First-principles data

- calcium lanthanum rhodium germanide (CaLaRhGe2) (No. 12): DFT (r2SCAN) volume 23.3 Å³/atom
- rubidium manganese molybdenum oxide (RbMnMo2O8) (No. 12): r²SCAN+U volume 17.6 Å³/atom
- Mo2Pd3Pt intermetallic (No. 25): DFT (r2SCAN) volume 14.9 Å³/atom
- La4B4ICl4 (No. 12): r²SCAN+rVV10 volume 23.2 Å³/atom
- chromium rhodium nitride (Cr2RhN) (No. 187): DFT (r2SCAN) volume 11.2 Å³/atom
- calcium thiosilicate (No. 70): DFT (r2SCAN) volume 24.2 Å³/atom
- manganese monogermanide (No. 194): DFT (r2SCAN) volume 16.3 Å³/atom
- barium gallium tin oxide (Ba3Ga2SnO8) (No. 164): DFT (r2SCAN) volume 15.4 Å³/atom
- Pr5Ru3Al2 intermetallic (No. 199): DFT (r2SCAN) volume 24.4 Å³/atom
- potassium silver cerium chloride (KAg2CeCl8) (No. 2): r²SCAN+rVV10 volume 27.3 Å³/atom
- Mg7Ir2Au2 intermetallic (No. 2): DFT (r2SCAN) volume 18.2 Å³/atom
- CaAcAsTe (No. 160): r²SCAN+rVV10 volume 32.7 Å³/atom
- rubidium sodium telluride (RbNa5Te3) (No. 63): r²SCAN+rVV10 volume 33.0 Å³/atom
- Th3NbN6 (Cmc21): DFT (r2SCAN) volume 16.2 Å³/atom
- Ca8PdAu2 intermetallic (No. 12): DFT (r2SCAN) volume 34.4 Å³/atom
- palladium rhodium telluride (Pd5RhTe12) (No. 12): r²SCAN+rVV10 volume 25.5 Å³/atom
- AcBO3 (No. 62): DFT (r2SCAN) volume 13.5 Å³/atom
- CoCu14Ga intermetallic (No. 38): DFT (r2SCAN) volume 11.6 Å³/atom
- Rb2BiMoO4(PO4) (No. 73): DFT (r2SCAN) volume 17.5 Å³/atom
- Ba12Sb5P2 (C2/m): r²SCAN+rVV10 volume 47.6 Å³/atom
- potassium bismuth titanium oxide (KBiTiO4) (No. 14): DFT (r2SCAN) volume 14.5 Å³/atom
- Nb6CoGa2 intermetallic (No. 189): DFT (r2SCAN) volume 16.6 Å³/atom
- Pr12Pt7In intermetallic (No. 140): DFT (r2SCAN) volume 27.2 Å³/atom; vs experiment: volume 25.96 Å³/atom (diffraction)
- Sc6GeS3 (No. 11): DFT (r2SCAN) volume 19.8 Å³/atom
- Y3MgSc3Se8 (R-3m): DFT (r2SCAN) volume 23.3 Å³/atom
- VCrSi4 (C2/m): DFT (r2SCAN) volume 12.1 Å³/atom
- double hexagonal close-packed Ce (P63/mmc): DFT (r2SCAN) volume 25.8 Å³/atom; vs experiment: Ce (Fm-3m): volume 34.37 Å³/atom (diffraction)
- barium promethium indium sulfide (Ba2PmInS5) (No. 36): r²SCAN+rVV10 volume 27.0 Å³/atom
- zirconium palladium nitride (Zr3PdN) (No. 63): DFT (r2SCAN) volume 17.1 Å³/atom
- MgMoIr2 intermetallic (No. 123): DFT (r2SCAN) volume 14.9 Å³/atom
- PdCu2Au intermetallic (No. 225): DFT (r2SCAN) volume 13.8 Å³/atom
- KTaSiS5 (No. 2): DFT (r2SCAN) volume 24.5 Å³/atom